* BAs (boron arsenide) (space group P6_3mc): hybrid DFT (HSE06) calculated minimum direct energy gap 3.24 eV, calculated band gap with SOC 1.84 eV; vs experimental value: BAs (F-43m): smallest direct gap = 4.12 eV (298 K, ellipsometry); BAs (zincblende, F-43m): band gap = 1.82 eV
* YTiTaO6 (space group P21/c): r²SCANh calculated minimum direct energy gap 4.88 eV, calculated band gap with SOC 4.88 eV, mass per unit volume 6.54 g/cm³, energy above the convex hull of competing phases -3 meV per atom
* Ga2S3 (space group R-3m): hybrid DFT (HSE06) calculated minimum direct energy gap 1.37 eV, calculated band gap with SOC 0.88 eV; vs experimental value: Ga2S3 (Cc): band gap = 3.2 eV
* CdBaPF (space group P4/nmm): hybrid DFT (HSE06) calculated minimum direct energy gap 1.87 eV
* Lu2IBr5 (space group C2): hybrid DFT (HSE06) calculated minimum direct energy gap 4.53 eV
* delafossite CoCuO2 (space group R-3m): r²SCANh calculated minimum direct energy gap 2.80 eV, mass per unit volume 6.60 g/cm³, energy above the convex hull of competing phases -20 meV per atom
* AlGaFe4Ta2 (space group R-3m): hybrid DFT (HSE06) calculated minimum direct energy gap 1.98 eV, calculated band gap with SOC 1.66 eV
* BaN3F (space group P4/nmm): hybrid DFT (HSE06) calculated minimum direct energy gap 5.85 eV, mass per unit volume 3.90 g/cm³
* MgO2 (magnesium peroxide) (space group Pa-3): DFT (r2SCAN) calculated minimum direct energy gap 4.82 eV; vs experimental value: MgO2 (Pa-3): optical gap = 4.41 eV (nanostructure, UV-Vis absorption)
* Pb2OF2 (space group P42/nmc): hybrid DFT (HSE06) calculated minimum direct energy gap 4.16 eV, mass per unit volume 7.83 g/cm³, energy above the convex hull of competing phases -13 meV per atom; vs experimental value: density = 8.16 g/cm³ (single crystal, measured density)
* BaCsSb (space group P6_3/mmc): hybrid DFT (HSE06) calculated minimum direct energy gap 1.26 eV, calculated band gap with SOC 0.98 eV
* Ac2Cu2O5 (space group Pbam): r²SCAN+U calculated minimum direct energy gap 1.67 eV